Computed values

cubic SrSiS3 [No. 221]; PBEsol+SOC; theoretical energy band gap: 0.00 eV
orthorhombic Ta5Ru [No. 65], [010], [100] shear strain component = +4.5%; GAM; theoretical energy band gap: 0.00 eV
monoclinic MgAgAlSe3 [No. 8], uniaxial [010] strain of -2%; HSE; theoretical energy band gap: 1.83 eV
LiInO2 [R-3m]; ωB97X; theoretical energy band gap: 7.93 eV [experimental value: LiInO2 (I41/amd): optical gap = 4.0 eV (from a Tauc plot, at an unstated temperature, by diffuse reflectance, on a powder)]
Zn3SbI3 [Pm]; HSE; theoretical energy band gap: 1.85 eV
orthorhombic K2TlAs [No. 38]; CAM-B3LYP; theoretical energy band gap: 2.68 eV
tetragonal Rh2AgGe [No. 123], P4/mmm ordered phase, 33% dissimilar pairs; GGA-PBEsol; theoretical energy band gap: 0.00 eV
NiAs-type aluminium arsenide, under biaxial strain of +1% in the (0001) plane; AM05; theoretical energy band gap: 0.00 eV [experimental value: unstrained AlAs (F-43m): band gap = 2.16 eV]
tetragonal CH4N2O [No. 113], pressurized to 3 GPa; HISS; theoretical energy band gap: 7.64 eV [experimental value: CH4N2O (P-421m) at ambient pressure: optical gap = 6.18 eV (optical data)]
hexagonal BaZn2Si [No. 194], in the BaLi2Si lattice; GGA-PBEsol; theoretical energy band gap: 0.00 eV
rhombohedral ordered Ba3Mo0.5W1.5O9 [No. 146]; GGA-PBEsol; theoretical energy band gap: 3.08 eV
monoclinic BaCuBiS3 [No. 11], uniaxial [010] strain of -0.75%; GW (G₀W₀@r2SCAN); theoretical energy band gap: 1.55 eV
monoclinic Bi2ScS4Cl [No. 12]; DSH; theoretical energy band gap: 2.67 eV
orthorhombic Be2C3 [No. 58]; HSE; theoretical energy band gap: 1.84 eV
trigonal KNiO6I [No. 149]; HSE; theoretical energy band gap: 3.25 eV
PtS [P42/m], +0.75% shear strain between [100] and [001]; HSE; theoretical energy band gap: 1.26 eV [experimental value: unstrained PtS (P42/mmc): band gap = 0.64 eV (thermal gap)]